Simulation summary

## HfFeSb in Pnma
r2SCAN results
atomic volume: 18.1 Å3/atom

## MnAlF5 in Cmcm, no. 63
r2SCAN+U results
largest site-resolved magnetic moment: 4.19 Bohr magnetons
μ0M: 0.00 T
E(lowest non-FM order) − E(FM): -1 meV per magnetic atom
observed: MnAlF5 (phase not stated): ordered moment 4.05 μB (for Mn, 1.2 K)

## Ba2Fe2OSe2F2 in I4/mmm, double counting: following, kelvin: 600
PBEsol+DMFT at 600 K, paramagnetic results
Eg (DMFT, paramagnetic): 2.2 eV
largest long-lived local moment of the paramagnet along a single axis from dynamical mean-field theory: 3.8 Bohr magnetons
largest instantaneous local magnetic moment along one axis from DMFT: 3.84 Bohr magnetons

## SrNi3O6 in C2/m
r2SCAN results
net magnetic moment μ: 0.00 μ_B/atom

## EuGaF5 in P21
HISS results
computed electronic band gap at the HISS level: 3.77 eV
offset of the lowest direct gap above the band gap calculated with HISS: 0.00 eV

## BaInSi in P3m1
PBE results
net magnetic moment μ: 0.00 μ_B/atom

## Ti2FeAl in P4/mmm, no. 123
PBE results
atomic volume: 14.8 Å3/atom

## Ce4BiO4I in P4/mmm, no. 123
r2SCAN+rVV10 results
net magnetic moment μ: 0.40 μ_B/atom

## KNaO in P4/nmm, no. 129
r2SCAN results
computed minimum direct band gap: 3.13 eV

## La3CBi in Pm-3m, no. 221
r2SCAN results
heat of formation: -0.64 eV atom⁻¹

## GdRhBi in F-43m, no. 216
r2SCAN results
density ρ: 10.50 g/cm³
E_hull (compound itself excluded from the hull): -28 meV per atom
cohesion energy: 4.72 eV atom⁻¹
density of states at the Fermi energy: 0.98 per eV per atom

## CsAlI4 in P2_12_12_1, no. 19
r2SCAN results
net magnetic moment μ: 0.00 μ_B/atom

## CsNaTiO3 in Cmcm
HSE06 results
computed minimum direct band gap: 5.29 eV
density ρ: 4.36 g/cm³
E_hull (compound itself excluded from the hull): 12 meV per atom

## RbMg2Zn2As3 in R-3m
r2SCAN results
computed band gap Eg: 1.02 eV

## KInO2 in I-42d, compare: structure
RPBE against the same structure results
RPBE energy above the lower-energy polymorph in the attempt's report: -2 meV per atom

## Mg2P2O7·2H2O in C2, no. 5
DD-r2SCANH results
computed band gap Eg: 10.07 eV

## Ba2NH in R-3m
r2SCAN results
density ρ: 5.01 g/cm³
E_hull (compound itself excluded from the hull): 13 meV per atom
cohesion energy: 3.47 eV atom⁻¹

## monoclinic Gd2SiO5
r2SCAN results
density ρ: 6.77 g/cm³
E_hull (compound itself excluded from the hull): -40 meV per atom
cohesion energy: 6.93 eV atom⁻¹
observed: density 6.71 g/cm³ (Ce-activated scintillator)

## GdCu2Br5 in I4/m, no. 87
r2SCAN+rVV10 results
net magnetic moment μ: 0.00 μ_B/atom

## KAuTe in Imma, no. 74
HSE06 results
computed band gap Eg: 1.32 eV

## RbLiS in P2_13, no. 198
r2SCAN results
density ρ: 2.75 g/cm³
E_hull (compound itself excluded from the hull): 49 meV per atom
cohesion energy: 3.10 eV atom⁻¹

## ZrAl3-type MnPd3
r2SCAN results
largest site-resolved magnetic moment: 4.20 Bohr magnetons
μ0M: 0.00 T
Fermi-level spin polarization magnitude: 0.0 %
E(lowest non-FM order) − E(FM): -35 meV per magnetic atom
observed: ordered moment 4.1 μB (long-period Cu3Au-type superlattice, powder, for Mn, neutron diffraction)

## Tl2Co4O7 in Imm2, no. 44
r2SCAN+U results
heat of formation: -1.03 eV atom⁻¹

## Rb2TiVF11 in I4mm, no. 107, NSP calculation
r2SCAN results
density ρ: 2.92 g/cm³
cohesion energy: 4.65 eV atom⁻¹

## CsCl-type HfN
r2SCAN results
atomic volume: 11.0 Å3/atom
observed: HfN (Fm-3m): volume 11.53 Å³/atom (diffraction)

## GdRu4Si4 in P4/nmm, no. 129
r2SCAN results
heat of formation: -0.82 eV atom⁻¹

## BaPuO3 in Pnma, no. 62
r2SCAN results
density ρ: 8.47 g/cm³
cohesion energy: 6.10 eV atom⁻¹
observed: BaPuO3 (cubic, Pm-3m): density 8.52 g/cm³

## BaAlSiH in P3m1, no. 156
HSE06 results
atomic volume: 21.0 Å3/atom

## Ba2LaSc2NbO9 in P-3m1
r2SCAN results
atomic volume: 13.8 Å3/atom

## Tl2Cu2SiTe4 in Ibam, no. 72
r2SCAN+rVV10 results
bulk modulus B0: 30 GPa

## KNp2Se6 in Immm
r2SCAN+rVV10 results
computed band gap Eg: 0.00 eV

## NaCa2Ru3O9 in P-3c1
r2SCAN results
density ρ: 5.41 g/cm³
E_hull (compound itself excluded from the hull): 20 meV per atom
cohesion energy: 5.15 eV atom⁻¹
density of states at the Fermi energy: 0.17 per eV per atom